First-principles data

DFT-r2SCAN gives cubic ZrO2 (Fm-3m) a cell volume per atom of 11.0 Å3/atom. In the lab, it shows a volume of 11.34 Å³/atom (diffraction).
DFT-r2SCAN predicts that cubic Hf3Pt3Sb4 (I-43d) has an incompressibility of 142 GPa.